Calculated properties

DFT-HSE06 predicts that α-SnS in Pnma has an ε∞ of 11.1. In the lab, it shows an electronic permittivity of 14 (single crystal, along c, 300 K, oscillator fit to polarised far-infrared reflectivity). DFT-PBEsol gives bunsenite (nickel(II) oxide) an ε∞ of 22.3. In the lab, it shows an electronic permittivity of 5.4. DFT-r2SCAN predicts that scheelite-type potassium periodate has an ε∞ of 2.63. DFT-PBE predicts that Mg2Si in Fm-3m has an ε∞ of 15.4. As measured, it has an electronic permittivity of 13.3. B3LYP predicts that Ba3V4O13 in #15 (remark: it relaxed far from the starting structure) has an ε∞ of 3.09. r2SCANh gives scheelite-type lead(II) molybdate an ε∞ of 4.67. r2SCAN+D3 predicts that rock-salt CaSe in Fm-3m has an ε∞ of 5.12. As measured, it has an electronic permittivity of 5.1 (rock-salt). revPBE gives YInO3 in P63cm an ε∞ of 4.45. B3LYP predicts that Sr5Nb4O15 in #165 has an ε∞ of 4.20. B3LYP predicts that scheelite-type PWO has an ε∞ of 4.16. When PbWO4 (I41/a) is measured, the electronic permittivity is 4.3 (single crystal, in the basal plane, 293 K, infrared reflectivity oscillator fit). DFT-r2SCAN gives zinc(II) oxide (on the r2SCAN+rVV10 structure) an ε∞ of 4.35. When it is measured, the electronic permittivity is 3.75 (wurtzite). DFT-HSE06 predicts that spinel CdCr2O4 in Fd-3m (on the r2SCAN+U structure) (remark: on the structure from r²SCAN+U) has an ε∞ of 4.46. Experimentally, CdCr2O4 (Fd-3m) has an electronic permittivity of 4.6 (cubic spinel, single crystal, infrared reflectivity fit). r2SCAN+rVV10 with independent particles and G0W0's gap predicts that rocksalt barium sulphide in #225 (on the r2SCAN+rVV10 structure) has an ε∞ of 4.08. Experiment gives it an electronic permittivity of 4.5 (rock-salt). BLYP gives cubic KTO an ε∞ of 5.38. In experiments on it, the electronic permittivity is 4.592. revPBE+D3 gives α-lithium orthoborate an ε∞ of 2.65. r2SCANh predicts that zinc-blende ZnSe in F-43m has an ε∞ of 6.06. In experiments on ZnSe (F-43m), the electronic permittivity is 5.9.